| Crystal | Space group | System | Theory | Remark | Result | expt. |
|---|---|---|---|---|---|---|
| BeCdHg2Te4 | I-4, tetragonal | - | TPSSh | - | calculated Eg 1.06 eV | - |
| Zr2SSeTe2 | P3m1, trigonal | -3% biaxial strain in the (0001) plane | r2SCAN+rVV10 | without LO-TO splitting | highest Γ-point phonon frequency 312 1/cm | - |
| Ta4MoC4 | I4/m | - | r2SCAN | without LO-TO splitting | highest Γ-point phonon frequency 731 1/cm | - |
| Mg3Zn3S4Te2 | P3m1, trigonal | - | r2SCAN | - | average electron effective mass 0.21 m_e | - |
| TaNb2Au6 | R-3m, rhombohedral | - | HSE06 | - | lowest q = 0 optical phonon frequency ν_opt (minus sign if imaginary) 50.45 1/cm | - |
| VFeF6 | R-3, rhombohedral | - | HSE12 | without LO-TO splitting | highest Γ-point phonon frequency 664 1/cm | - |
| ThCr2Si2-type BaRh2As2 | - | - | PBEsol | - | ρλ along the c-axis 14.49 10⁻¹⁶ Ω m² | - |
| Ba3HfZr2O9 | P-3m1 | - | PBEsol | - | volume 14.5 A^3/atom | - |
| TaNiCu4 | F-43m, cubic | - | PBEsol | - | near-Fermi-level density of states (DOS, window half-width ≈ 0.2 eV) 0.635 states/eV per atom; polycrystalline shear modulus in the Voigt-Reuss-Hill approximation 85.18 GPa; VRH-averaged elastic modulus E 224.0 GPa; stiffness matrix element C11 313.8 GPa; stiffness matrix element C12 145.7 GPa; stiffness matrix element C44 85.93 GPa | - |
| SrAg5 | F-43m, cubic | - | PBEsol | - | formation energy from the elements -0.14 eV atom⁻¹ | - |
| BaSr2H3O3Br3 | R3, rhombohedral | - | PBEsol | - | longitudinal wave speed cL in a polycrystal 3.400 km/s; polycrystalline transverse sound velocity 1.632 km/s; θD from the mean sound velocity 202.0 K | - |
| zinc blende CdS | - | -0.5% biaxial strain in the (110) plane | PBEsol | - | volume 24.7 A^3/atom | unstrained CdS (F-43m): volume = 24.81 Å³/atom (diffraction) |
| CsAg2YCl6 | R-3 | - | r2SCAN+SOC | - | formation energy from the elements -1.79 eV atom⁻¹ | - |
| CsK2Au3Br6 | C2/m | - | r2SCAN | doubtful | hole effective mass mh* harmonically averaged over directions 2.042 m_e | - |
| RuIn2 | Fddd, orthorhombic | - | r2SCAN | - | formation energy from the elements -0.02 eV atom⁻¹ | - |
| Ta5MoN6 | Imm2, orthorhombic | - | PBEsol | - | formation energy from the elements -1.21 eV atom⁻¹ | - |
| α-SrSiO3 | C2/c, monoclinic | +1.2% biaxial strain in the (001) plane | r2SCAN | - | unit cell dimension a 12.49 Å; b 7.238 Å; lattice constant c 10.81 Å; ρ_calc 3.597 g cm⁻³; average nearest-neighbor distance ⟨dNN⟩ 1.787 Å; minimum first-shell distance around Si 1.591 Å | SrSiO3 (C2/c): a = 12.305, b = 7.129, c = 10.861 Å (single crystal, single-crystal diffraction, on the paper's own axes); unstrained SrSiO3 (monoclinic, C2/c): density = 3.65 g/cm³ |
| AgCuF6 | R-3, rhombohedral | - | HSE06 | - | volume 12.9 A^3/atom | - |
| Ag2CdGeS2Se2 | C2, monoclinic | - | PBEsol | - | volume 23.9 A^3/atom | - |
| BaCaLa2Cu | P4/mmm, tetragonal | - | PBEsol | - | ρλ figure of merit for basal-plane transport 26.40 10⁻¹⁶ Ω m²; ρλ along the c-axis 15.61 10⁻¹⁶ Ω m²; νH 0.297; longitudinal wave speed cL in a polycrystal 3.106 km/s; polycrystalline transverse sound velocity 1.669 km/s; θD from the mean sound velocity 166.2 K | - |
| FeCr2S4 | C2/m | -0.8% biaxial strain in the (001) plane | SevenNet-0 (machine-learned potential) | without LO-TO splitting | highest Γ-point phonon frequency 417 1/cm | unstrained FeCr2S4 (cubic spinel, Fd-3m): highest zone-centre phonon = 380 cm⁻¹ (single crystal, FIR reflectivity) |
| Mn3Pt2 | P4/mmm, tetragonal | +1% uniaxial strain along [100] | PBEsol | not the ground state; doubtful | magnetic moment 1.79 μB/atom | - |
| LiLuPdSn | F-43m, cubic | - | PBEsol | - | hole effective mass mh* harmonically averaged over directions 0.233 m_e; polycrystalline shear modulus in the Voigt-Reuss-Hill approximation 54.36 GPa; VRH-averaged elastic modulus E 137.4 GPa; stiffness matrix element C11 139.7 GPa; stiffness matrix element C12 75.96 GPa | - |
| HfNiP | P6_3/mmc, hexagonal | - | SCAN | - | volume 14.1 A^3/atom | - |